Calculated properties

When a sheet of cadmium iodide (strained -1% along both in-plane axes) is calculated with DFT (LDA), the energy relative to the unstrained structure is 1.317 meV/atom and the mean normal membrane stress (tension positive) is -0.426 N/m.

We ran DFT-PBE on Fe7 Ni1 (space group Im-3m, no. 229) (ε_biax = +0.8% in the (111) plane) and found that its V/N is 11.8 Å³ per atom.

When rock-salt calcium telluride (-1% uniaxial strain parallel to [001]) is calculated with PET-MAD-S 1.6 (machine-learned potential), the lowest zone-center optical phonon frequency (negative if imaginary) is 155.0 cm⁻¹.

We ran HSE06@PBE on LaH2F (space group P6/mmm) and found that its calculated min. direct gap is 3.311 eV.

We ran SevenNet-0 (machine-learned potential) on Cd1 S1 Se1 Zn1 (space group P3m1, no. 156) (ε_biax = -1.2% in the (0001) plane) (remark: without LO-TO splitting) and found that its maximum zone-center phonon frequency (no LO-TO splitting) is 266 cm⁻¹.

We ran DFT-PBE on Ag2 Cl5 Na3 (space group C2/m, no. 12) (+0.75% uniaxial strain parallel to [001]) and found that its energy relative to the unstrained structure is 0.039 meV/atom and its uniaxial normal stress (compression negative) is 0.208 GPa.

When Nb1 O8 Ti2 W1 (space group Pm, no. 6) is calculated with vdW-DF, the density of electronic states g(E) within roughly 0.4 eV on either side of the Fermi level is 0.472 states/eV per atom.

Measurements on HfO2 (P21/c) find a = 5.117, b = 5.175, c = 5.291 Å (on the paper's own axes). Measurements on unstrained HfO2 (monoclinic, baddeleyite type, P21/c) find a density of 10.108 g/cm³ (298 K, X-ray density). We ran DFT-PBE on monoclinic hafnium oxide (ε_biax = +2% in the (001) plane) and found that its lattice parameter a is 5.243 angstrom, its unit cell dimension b is 5.293 angstrom, its lattice parameter c is 5.250 angstrom, its crystallographic density D_x is 9.758 g/cm3, its average nearest-neighbor distance is 2.110 angstrom and its min. Hf–1NN distance is 2.079 angstrom.

Measurements on SiO2 (P42/mnm) find an optical gap of 8.75 eV (single crystal, 290 K, optical absorption threshold). When silica (space group C2221, no. 20) is calculated with LAK, the calculated min. direct gap is 6.038 eV.

When Mo1 Se2 Te2 W1 (space group P3m1, no. 156) (ε_biax = +2.25% in the (0001) plane) is calculated with r²SCAN+rVV10, the calculated E_gap is 0.24 eV.

We ran HSE06@PBE on PbAl2ZrO6 (space group P4/mmm) and found that its calculated E_gap is 3.21 eV.

When H2 O3 Sn2 (space group R-3, no. 148) is calculated with rev-vdW-DF2 (remark: doubtful: the cells may differ in a second way, such as a distortion that only some of them made, so their differences needn't come from the stated change), the V/N is 13.3 Å³ per atom.

When Ba1 Hf2 O6 Sr1 (space group P4/mmm, no. 123) is calculated with DFT-PBE (remark: doubtful), the harmonic average of the effective mass of holes over crystal directions is 1.269 m₀.

We ran PET-MAD-S 1.6+D3(BJ) (machine-learned potential) on YSc2Al2N5 (space group R3m) (-3% biaxial strain in the (0001) plane) and found that its energy relative to the unstrained structure is 33.20 meV/atom and its ⟨σ_∥⟩ (tension positive) is -17.73 GPa.

We ran DFT-PBE on Mg4HgTe5 (space group Imm2) and found that its lowest zone-center optical phonon frequency (negative if imaginary) is 23.77 cm⁻¹, its mean electronic dielectric constant ε_∞ is 6.706 and its polarization-averaged long-wavelength refractive index is 2.590.

We ran DFT-PBEsol on Al1 In1 O3 (space group R3, no. 146) (ε_biax = +1.5% in the (0001) plane) and found that its lattice parameter a is 5.333 angstrom, its lattice parameter c is 13.51 angstrom, its crystallographic density D_x is 5.682 g/cm3, its average nearest-neighbor distance is 1.974 angstrom, its min. O–1NN distance is 1.925 angstrom and its longest O–neighbour distance in the first coordination sphere is 2.196 angstrom.

When titanium monoselenide (space group P63/mmc, no. 194) (ε_biax = -1.2% in the (0001) plane) is calculated with DFT-PBEsol, the lowest zone-center optical phonon frequency (negative if imaginary) is 176.6 cm⁻¹.

We ran DFT-PBEsol on Al6 Nb1 Ta1 (space group C2/m, no. 12) and found that its calculated E_gap is 0.00 eV.

We ran MS2 on spinel V3O4 and found that its density of electronic states g(E) within roughly 0.4 eV on either side of the Fermi level is 0.499 states/eV per atom, its near-E_F spin polarization is 99.72 % and its max. atomic spin moment m_s is 2.217 μ_B.

We ran DFT-PBE on a sheet of SnS2 (+4% uniaxial strain along a shortest lattice vector) and found that its lowest zone-center optical phonon frequency (negative if imaginary) is 168.7 cm⁻¹.

We ran DFT-r2SCAN on H3 Na1 O1 V1 (space group P-1, no. 2) (remark: not the ground state; doubtful: it includes the strain energy of another functional's geometry) and found that its formation energy is -0.68 eV per atom.

We ran DFT-PBEsol on BaFe2PbO6 (space group P4/mmm) (-2.4% biaxial strain in the (001) plane, other dimensions held) and found that its net magnetization is 0.66 Bohr magnetons per atom.

When zirconium titanate (space group Cmmm, no. 65) (+1.5% uniaxial strain parallel to [001]) is calculated with DFT-PBEsol, the energy relative to the unstrained structure is 2.650 meV/atom and the uniaxial normal stress (compression negative) is 5.029 GPa.

We ran HSE06@PBE on O4 Si1 Sn1 (space group P2, no. 3) (-0.75% uniaxial strain parallel to [010]) and found that its calculated E_gap is 4.51 eV.